Benchmark for ReC2O2I2 (R-3)

Volume. Calculations give 23.74 Å³/atom with r²SCAN+rVV10. Measurements give 24.28 Å³/atom (diffraction).